DFT results

compound & symmetry & method & remark & average volume per atom [A^3/atom] & observed \\
\hline
ordered In$_{0.8}$Ga$_{0.2}$As$_{0.4}$Sb$_{0.6}$ & #8 & DFT (PBEsol) & - & 31 & - \\
CrMoN$_{2}$ & #164 & r2SCAN meta-GGA & - & 9 & - \\
Au2CoSn & P4mm & DFT (PBEsol) & - & 16 & - \\
Bi2Ta3NbGe4Sb2 & I4mm & DFT (PBEsol) & - & 19 & - \\
CoPt$_{2}$Ni & #47 & EAM (force field) & - & 13 & - \\
KTlF$_{3}$ & #225 & PET-OMAD-S (machine-learned potential) & - & 21 & - \\
ZrMo$_{2}$WTe$_{8}$ & #6 & rVV10 & - & 27 & - \\
ScF3 & R-3c & DFT-LDA & doubtful & 16 & ScF3 (Pm-3m): volume 16.15 Å³/atom (300 K, diffraction) \\